{"formula": "monoclinic Al4SiO8", "sg": "C2/m", "case": "(001)-plane biaxial strain: -3.6%, cell clamped out of plane", "xc": "PBEsol", "hole mass (harmonic mean over directions) [m_e]": 3.505, "energy relative to the unstrained cell [meV/atom]": 37.45, "mean in-plane stress, positive in tension [GPa]": -17.18}
{"formula": "orthorhombic RuNi5", "sg": "Amm2", "case": "(010)-plane biaxial strain: +3.6%, cell clamped out of plane", "xc": "r2SCAN", "remark": "doubtful", "energy relative to the unstrained cell [meV/atom]": 42.36, "mean in-plane stress, positive in tension [GPa]": 15.50}
{"formula": "trigonal Co7SnAl4", "sg": "P-3m1", "xc": "SevenNet-l3i5 (machine-learned potential)", "elastic constant C44 [GPa]": 47.27, "Poisson's ratio (Hill average)": 0.391, "longitudinal speed of sound in a polycrystal [km/s]": 5.517, "transverse speed of sound in a polycrystal [km/s]": 2.338, "elastic Debye temperature [K]": 339.3}
{"formula": "CdScSbS", "sg": "R3m", "xc": "MACE-MPA-0 (machine-learned potential)", "lowest optical phonon at the zone centre (negative if imaginary) [cm⁻¹]": 30.78}
{"formula": "orthorhombic ordered Hf0.5Ti0.5Ni2Si2", "sg": "Cmmm", "xc": "MACE-MPA-0 (machine-learned potential)", "lowest optical phonon at the zone centre (negative if imaginary) [cm⁻¹]": 94.53}
{"formula": "triclinic C2H2BClF3N", "sg": "P-1", "xc": "r²SCAN+D3(BJ)", "volume [Å³ per atom]": 12.1, "lab value": "volume = 12.98 Å³/atom (173 K, diffraction)"}
{"formula": "orthorhombic ordered LaAgAl0.5In0.5Ga2", "sg": "Pmm2", "xc": "PBEsol", "energy of formation [eV per atom]": -0.50}
{"formula": "BaTiAs2O8", "sg": "P-3", "case": "+3% biaxial strain in the (0001) plane", "xc": "PBEsol", "calculated band gap [eV]": 2.66}
{"formula": "rhombohedral C3H12AlN", "sg": "R3m", "case": "at 1 gigapascals", "xc": "HISS", "remark": "doubtful", "hole mass (harmonic mean over directions) [m_e]": 3.368}
{"formula": "α-SnSe", "sg": "Pnma", "case": "+3.6% shear strain between [100] and [010]", "xc": "r²SCAN+rVV10", "onset of strong absorption (10 per μm) [eV]": 1.548, "reflectance at 589 nm [%]": 47.64, "refractive index at 589 nm": 4.795, "extinction coefficient at 589 nm": 1.746, "refractive index at 193 nm": 0.980, "extinction coefficient at 193 nm": 2.255, "lab value": "unstrained SnSe (Pnma): refractive index = 3.595 (extrapolated to infinite wavelength)"}
{"formula": "tetragonal MoCo2Pt", "sg": "I4/mmm", "xc": "MACE-MPA-0 (machine-learned potential)", "lowest optical phonon at the zone centre (negative if imaginary) [cm⁻¹]": 129.3}
{"formula": "rhombohedral Hf2Mn3Ga", "sg": "R-3m", "case": "at 20 gigapascals", "xc": "PBEsol", "calculated band gap [eV]": 0.00}
{"formula": "trigonal Sr2TeI2", "sg": "P-3m1", "xc": "rev-vdW-DF2", "extinction coefficient at 193 nm": 1.771}
{"formula": "tetragonal Ir12FeCo2", "sg": "I4/m", "xc": "r2SCAN", "density of states within about 0.4 eV of the Fermi level [states/eV per atom]": 0.879, "spin polarisation near the Fermi level [%]": -8.51, "largest spin moment on one atom [μB]": 3.194}
{"formula": "tetragonal Ti2MnFePd2Al2", "sg": "P-4m2", "xc": "LDA", "energy of formation [eV per atom]": -0.58}
{"formula": "LaAuZnSb2", "sg": "P3m1", "case": "on the lattice of LaAuZnAs2", "xc": "HSE06", "calculated band gap [eV]": 0.00}
{"formula": "tetragonal CrCo2Ge", "sg": "P4/mmm", "case": "(110) plane strained biaxially by -0.8%", "xc": "r2SCAN", "density of states within about 0.2 eV of the Fermi level [states/eV per atom]": 0.413, "mean Fermi velocity [10⁵ m/s]": 3.015, "spin polarisation near the Fermi level [%]": 85.74, "largest spin moment on one atom [μB]": 2.306, "energy relative to the unstrained cell [meV/atom]": 1.401, "mean in-plane stress, positive in tension [GPa]": -2.256}
{"formula": "trigonal ZrTaGaC", "sg": "P-3m1", "case": "P-3m1-ordered, unlike-pair fraction 17%", "xc": "TASK", "density of states within about 0.4 eV of the Fermi level [states/eV per atom]": 0.302}
{"formula": "trigonal Al6Se5S", "sg": "P3m1", "case": "(0001) plane strained biaxially by -1.5%", "xc": "EV93", "mean electron mass [electron masses]": 0.61}
{"formula": "rhombohedral HfZrSnS6", "sg": "R-3", "case": "in the unit cell of HfZrSnSe6", "xc": "rev-vdW-DF2", "calculated smallest direct gap [eV]": 0.614}
{"formula": "CsRb2MnO4", "sg": "I-42m", "case": "at 1.5 GPa", "xc": "PBEsol", "largest spin moment on one atom [μB]": 1.388}
{"formula": "A15 triniobium aluminide", "sg": "Pm-3n", "case": "at 3 gigapascals", "xc": "MS1", "volume [Å³ per atom]": 17.0}
{"formula": "La3Rh2CdGa2", "sg": "Amm2", "xc": "BEEF-vdW", "density of states within about 0.2 eV of the Fermi level [states/eV per atom]": 0.799}
{"formula": "B1 strontia", "xc": "sX-LDA", "calculated band gap [eV]": 4.44, "lab value": "band gap = 5.77 eV"}